Calculated properties

1. BaInP2N5 (space group P212121), wavelength: 248, thickness: 2000, diameter: 50, bias: 3, gap: HSE06, bands: semilocal: a photodiode's simulation (drift-diffusion, with HSE06's gap and AMSET on r2SCAN's bands) photodiode 3 dB bandwidth 2.08 GHz, QE (λ = 248 nm) 100 %, product of 3 dB bandwidth and QE 2.08 GHz, saturation photocurrent per unit area 164.3 A/cm²
2. CdZnSe2 (space group P-4m2): G₀W₀@r2SCAN, before the exciton calculated G0W0 band gap without excitonic effects 2.04 eV
3. Sc5Si2S3 (space group Cmmm), (010) surface: r2SCAN E_surf 0.6 J m-2
4. ScCu3Al2 (space group P-3m1): r2SCAN width of the photon-energy interval showing hyperbolic behaviour 0.00 eV, chroma √(a*² + b*²) 2, L* 78, CIELAB red–green component 0.00, yellowness (b*) 2, minimum plasma frequency over polarization directions 5.20 eV
5. TlInSe2 (space group R3m), temperature: 300, bands: hse06, carriers: electrons, doping: 19: AMSET without the carriers' screening of phonons (r2SCAN's bands fitted to HSE06's, with spin-orbit coupling) AMSET electron drift mobility at T = 300 K 110 cm2/V·s, AMSET-calculated n-type mobility at 300 K along the axis with the second-highest mobility 86 cm2/V·s, relative contribution of polar optical phonons to electron scattering in the pure crystal at 300 K 99 %, polar optical phonon scattering rate of electrons in the pure crystal at 300 K 67.8 per ps, electron drift mobility μ computed using AMSET at a carrier density of 10¹⁹ cm⁻³ and 300 K 95 cm2/V·s, electron conductivity σn at 300 K (10¹⁹ electrons/cm³, AMSET) 152 S/cm [measured: TlInSe2 (I4/mcm): electron mobility = 225 cm²/(V s)]
6. Ag2MoO4 (space group Fd-3m): HSE06 cell volume per atom 15 A^3/atom [measured: volume = 14.45 Å³/atom (298 K, diffraction)]
7. RbTlAl2O4 (space group Pbca), temperature: 300: Boltzmann equation in PET-MAD, on a structure that the potential relaxed and DFT didn't coherence (tunnelling) conductivity normalised to total κL at 300 K (BTE, MLIP force constants) 52.09 %, fractional four-phonon scattering rate Γ4/Γ_tot of heat-carrying phonons at 300 K from the Boltzmann transport equation (BTE) using an ML interatomic potential 10.8 %, phonon mean free path at 50% cumulative lattice thermal conductivity at 300 K (BTE, machine-learning potential) 1.5 nm, MLIP lattice thermal conductivity in the a direction at 300 K from the phonon BTE 1.52 W/m·K, κph,b (300 K, MLIP + BTE) 1.87 W/m·K, κL along c at 300 K (MLIP-BTE) 1.72 W/m·K
8. CsZnAlAs2 (space group I-4m2): r2SCAN shear modulus G 23 GPa, modulus of elasticity 57 GPa
9. β-BBO (BaB2O4): HSE06, of the electrons alone, at long wavelengths refr. index 1.607, n_max − n_min 0.117 [measured: refractive index = 1.66 (β, single crystal), size of the birefringence = 0.1126 (β, single crystal)]
10. BiCd2SbI4 (space group P2/m), temperature: 600, bands: hse06, carriers: electrons, doping: 19: perturbation theory (r2SCAN) high-frequency dielectric constant ε∞ used in the AMSET calculation 7.3
11. ScSnS3 (space group P3112): r2SCAN electron effective mass in the lightest direction 0.50 mₑ, maximum directional electron effective mass 0.82 mₑ, energy separation to the next conduction band at the CBM 0.25 eV, smallest splitting between the lowest and next conduction bands near the conduction band minimum 0.06 eV, energy of the lowest opposite-spin conduction state above the conduction band minimum 0.00 eV, hole effective mass in the lightest direction 0.31 mₑ
12. Lu4SnGe2O12 (space group Cm): HSE06 calculated minimum direct band gap 4.63 eV, density 8.54 g/cm^3